Simulation summary

DFT-PBE predicts that TiBaO3 (C2221) (+1.5% strain applied along the [001] axis) has an atomic volume of 13.9 A^3/atom. As measured, unstrained TiBaO3 (R3m) has a volume of 12.84 Å³/atom (diffraction). PET-OMat-S (machine-learned potential) gives CrSb (Cmcm) an atomic volume of 20.5 A^3/atom. Experiment gives CrSb (P63/mmc) a volume of 19.88 Å³/atom (diffraction). MACE-MPA-0 (machine-learned potential) predicts that Au2RbK (Fm-3m) (-2.4% biaxial strain parallel to (001)) has an atomic volume of 33.5 A^3/atom. PBE+D3(BJ) predicts that TiSSe (P3m1) has an atomic volume of 19.3 A^3/atom. DFT-r2SCAN gives SiSn (Amm2) an atomic volume of 27.2 A^3/atom. PW91 gives ZnLaPO (P4/nmm) (+1% biaxial strain parallel to (100)) an atomic volume of 18.7 A^3/atom. Tersoff (force field) gives wurtzite SiGe (-1.5% strain applied along the [1-100] axis) an atomic volume of 21.1 A^3/atom. DFT (LDA) predicts that fcc Ni has an atomic volume of 10.0 A^3/atom. As measured, Ni (Fm-3m) has a volume of 10.94 Å³/atom (diffraction). PBE+D3(BJ) predicts that VW3S8 (P-6m2) has an atomic volume of 17.2 A^3/atom. Tersoff (force field) gives ST12 Ge (+0.75% strain applied along the [110] axis) an atomic volume of 21.8 A^3/atom. Experimentally, unstrained Ge (P43212) has a volume of 20.45 Å³/atom (diffraction). MACE-MPA-0 (machine-learned potential) gives Ga2AsBi (R3m) an atomic volume of 28.5 A^3/atom. PET-OMat-S (machine-learned potential) predicts that monoclinic WO3 (P21/c) (+3% biaxial strain parallel to (001)) has an atomic volume of 15.1 A^3/atom. As measured, unstrained WO3 (P21/c) has a volume of 13.24 Å³/atom (diffraction).